Simulation summary

At the HSEsol level, Pb₅SSe₂Te₂ [Imm2, orthorhombic] shows a calculated lowest direct bandgap of 0.627 eV.

At the PET-OMAD-S (machine-learned potential) level, Hg₃S₂Se [P3m1, trigonal] (pressurized to 6 GPa) shows a volume per atom of 24 Å³/atom.

At the GW (G0W0@PBE) level, GaSc₃N₄ [P4/mmm, tetragonal] shows a calculated electronic band gap of 1.2 eV.

At the DFT-PBEsol level, InSc₄N₅ [I4/mmm, tetragonal] (uniaxial strain ∥ [110]: +1%) shows an average strain perpendicular to the loading direction of -0.231 %.

At the DFT-PBE level, GaInSc₂O₆ [R3, rhombohedral] (remark: doubtful: it includes the strain energy of another functional's geometry) shows a ΔEf of -2.6 eV/atom.

At the PET-OMAD-S (machine-learned potential) level, SnHfGe₄Si₂O₁₆ [Cm, monoclinic] ((100)-plane biaxial strain: -1%) shows a volume per atom of 10 Å³/atom.

At the DFT-PBE level, SrBa₃O₂I₄ [Cm, monoclinic] shows a d_min(O–first shell) of 2.394 Å and a longest O–X distance (X = first-shell neighbor) of 2.564 Å.

According to DFT-r2SCAN, Er [P6₃/mmc, hexagonal] (remark: not the ground state; doubtful) has a volume per atom of 33 Å³/atom. When it is measured, the volume is 30.50 Å³/atom (43 K, diffraction).